First-principles data

NaBeAs (space group P63/mmc); PBEsol+D3(BJ); formation energy -0.37 eV/atom
CaZrIr (space group P4/nmm); PBEsol; density of states within about 0.2 eV of the Fermi level 1.086 states/eV per atom; shear modulus (Hill average) 18.78 GPa; Young's modulus (Hill average) 52.00 GPa; elastic constant C11 131.2 GPa; elastic constant C12 61.54 GPa; elastic constant C13 55.78 GPa
ScInCl4Br2 (space group C2); PET-OMAD-S+D3(BJ) (machine-learned potential); volume 25.9 Å³/atom
CsSiSe3 (space group P-1); PET-MAD-S 1.6+D3(BJ) (machine-learned potential); bulk modulus 16 GPa
K2SnF6 (space group P-31m); AM05; mean electronic relative permittivity 1.935; long-wavelength refractive index (mean over directions) 1.391; birefringence (extraordinary less ordinary index) -0.005
A15 tungsten; LDA; density of states within about 0.4 eV of the Fermi level 0.441 states/eV per atom
MgInGaTe4 (space group I-4); PET-OMat-S (machine-learned potential) (remark: without LO-TO splitting); highest zone-center phonon frequency 240 cm-1
LiH3S2 (space group C2/m); SevenNet-0+D3(BJ) (machine-learned potential); volume 15.6 Å³/atom
SrCaO4 (space group C2); LDA; bulk modulus 98 GPa
Lu3AlC2F4 (space group Cm); PBEsol; formation energy -2.21 eV/atom
MgHfF6 (space group Fm-3m); HISS; computed smallest direct gap 10.86 eV
YAlCO (space group R-3m); PBEsol (remark: doubtful); static dielectric constant 22.5
Nb2MoNi (space group P4/mmm); r2SCAN; volume 15.5 Å³/atom
Cs2Ag2SeTe (space group P4mm); vdW-DF (remark: without LO-TO splitting); highest zone-center phonon frequency 112 cm-1
Ga3AlPAs3 (space group Amm2), biaxially strained by +0.75% in the (001) plane; PET-OMAD-S+D3(BJ) (machine-learned potential); lowest optical phonon at the zone centre (negative if imaginary) 51.00 cm⁻¹
zinc tin nitride (space group R-3m); HSE06; computed band gap 1.97 eV
Sn2Ge9Si (space group P3m1); PBEsol (remark: without LO-TO splitting); highest zone-center phonon frequency 368 cm-1
In2PAs (space group P3m1), biaxially strained by +1.2% in the (0001) plane; SevenNet-0 (machine-learned potential); lowest optical phonon at the zone centre (negative if imaginary) 37.49 cm⁻¹
Li2HgSiS3Se (space group Cm); SevenNet-0 (machine-learned potential); shear modulus (Hill average) 14.12 GPa; Young's modulus (Hill average) 36.76 GPa; Poisson's ratio (Hill average) 0.302; longitudinal speed of sound in a polycrystal 3.563 km/s; transverse speed of sound in a polycrystal 1.899 km/s; elastic Debye temperature 224.9 K
BaCdCu2Zn (space group I-4m2); LDA; computed band gap 0.00 eV
zirconium diselenide (space group P21/m), in the ZrS2 lattice; HSEsol; computed band gap 0.57 eV; vs lab value: unstrained ZrSe2 (P-3m1): band gap = 1.12 eV (single crystal, optical absorption)
SrBi2O4 (space group C2/m), uniaxial [001] strain of +2%; PET-MAD-S 1.6+D3(BJ) (machine-learned potential); energy relative to the unstrained cell 0.763 meV/atom; uniaxial stress, positive in tension 0.635 GPa
Sn5GeAs6 (space group Cm); BEEF-vdW (remark: doubtful: the gap is so narrow that the bands may be crossed or inverted); computed smallest direct gap 0.183 eV
Mo5Al (space group Cmmm); PET-OMat-S (machine-learned potential); shear modulus (Hill average) 74.15 GPa; Young's modulus (Hill average) 199.9 GPa; Poisson's ratio (Hill average) 0.348; longitudinal speed of sound in a polycrystal 5.939 km/s; transverse speed of sound in a polycrystal 2.869 km/s; elastic Debye temperature 384.5 K